crystal & symmetry & system & method & remark & result & lab value \\
\hline
NbCoGe & P4/nmm & - & r2SCAN+rVV10 & - & ΔE_f -0.42 eV atom⁻¹ & - \\
monoclinic HfTaNb7 intermetallic & Cm & - & PET-OMat-S (machine-learned potential) & - & ΔE_f 0.03 eV atom⁻¹ & - \\
Y2C electride & R-3m & +1.6% biaxial strain in the (0001) plane & r2SCAN+D3(BJ)-ATM & - & density of states within about 0.2 eV of the Fermi energy 0.782 states/eV per atom; mean carrier speed at the Fermi energy 2.105 10⁵ m/s; energy difference ΔE with respect to the unstrained lattice 6.957 meV/atom; mean biaxial stress (tension positive) 2.984 GPa & - \\
tetragonal magnesium zinc telluride MgZnTe2 & P-4m2 & +1.2% uniaxial strain along [001] & PET-MAD-S 1.6 (machine-learned potential) & - & energy difference ΔE with respect to the unstrained lattice 0.514 meV/atom; applied uniaxial stress (σ > 0 for tension) 0.439 GPa & - \\
FrAgCu2Se2 & C2/m & - & r2SCAN+D3(BJ) & without LO-TO splitting & highest optical phonon frequency at Γ 332 cm⁻¹ & - \\
V4Se3S5 & Cm & - & PBEsol+DMFT & - & largest paramagnetic-state d-shell local moment at long times 0.624 Bohr magnetons; max. instantaneous d moment 1.882 Bohr magnetons; quasiparticle mass enhancement factor m*/m_b 1.532 & - \\
rhombohedral Nb2V3Al intermetallic & R-3m & - & DFT-PBEsol & - & average volume per atom 14.9 Å^3/atom & - \\
rhombohedral Zn4S3Se & R3m & - & DFT-PBEsol & doubtful & lattice thermal conductivity κ_L along c at 300 K 15.13 W m⁻¹ K⁻¹ & - \\
cubic MoNi2 intermetallic & Fd-3m & - & DFT (LDA) & - & density of states within about 0.2 eV of the Fermi energy 1.314 states/eV per atom & - \\
orthorhombic Zn4Al intermetallic & Cmmm & - & PET-OMat-S (machine-learned potential) & - & lowest zone-center optical phonon frequency (negative if imaginary) -56.72 cm⁻¹ & - \\
orthorhombic indium gallium arsenide In4GaAs5 & Imm2 & - & DFT (LDA) & - & ΔE_f -0.22 eV atom⁻¹ & - \\
tetragonal RhCo5 intermetallic & P4/mmm & on the lattice of RhCu5 & SevenNet-l3i5 (machine-learned potential) & - & lowest zone-center optical phonon frequency (negative if imaginary) 73.03 cm⁻¹ & - \\
cubic Si & Ia-3 & - & GFN1-xTB (tight binding) & - & average volume per atom 20.2 Å^3/atom & volume 18.26 Å³/atom (diffraction) \\
LaSc2NC2 & P-3m1 & - & HISS & - & lowest zone-center optical phonon frequency (negative if imaginary) 95.14 cm⁻¹ & - \\
ZnAl4Sb4S & R3m & - & DFT-r2SCAN & - & average electron effective mass 0.19 m₀ & - \\
orthorhombic indium aluminum phosphide InAl2P3 & Imm2 & +2.4% biaxial strain in the (001) plane & DFT-PBEsol & - & energy difference ΔE with respect to the unstrained lattice 8.386 meV/atom; mean biaxial stress (tension positive) 2.527 GPa & - \\
tetragonal mercury zinc telluride HgZnTe2 & I-42d & at 3 GPa & PET-OMAD-S (machine-learned potential) & - & lowest zone-center optical phonon frequency (negative if imaginary) 10.14 cm⁻¹ & - \\
trigonal CdIr2Sn2 intermetallic & P-3m1 & - & MACE-MPA-0 (machine-learned potential) & - & C44 41.19 GPa; Poisson's ratio ν_H in the Hill approximation 0.338; longitudinal acoustic velocity (polycrystalline average) 3.717 km s⁻¹; shear sound speed (polycrystalline) 1.840 km s⁻¹; θ_D^el 226.8 K & - \\
monoclinic BiY3S4Se2 & Pm & - & rVV10 & - & ΔE_f -1.66 eV atom⁻¹ & - \\
Zr3Zn & Pmmm & - & optB86b-vdW & doubtful & mean carrier speed at the Fermi energy 2.743 10⁵ m/s & - \\
hexagonal LaNi3Cu2 intermetallic & P6/mmm & +2.4% biaxial strain in the (0001) plane & HISS & - & average volume per atom 15.1 Å^3/atom & - \\
rhombohedral palladium nickel bromide PdNiBr6 & R-3 & - & PBEsol+DMFT & not the ground state & largest paramagnetic-state d-shell local moment at long times 1.723 Bohr magnetons; max. instantaneous d moment 1.827 Bohr magnetons & - \\
trigonal strontium magnesium copper arsenide SrMgCu2As2 & P-3m1 & - & PET-OMat-S (machine-learned potential) & - & C44 14.24 GPa; Poisson's ratio ν_H in the Hill approximation 0.342; longitudinal acoustic velocity (polycrystalline average) 4.160 km s⁻¹; shear sound speed (polycrystalline) 2.037 km s⁻¹; θ_D^el 253.1 K & - \\
rhombohedral magnesium gallium oxide Mg3Ga2O6 & R3m & -1.6% biaxial strain in the (0001) plane & TASK & - & computed direct gap E_g,dir 4.741 eV & - \\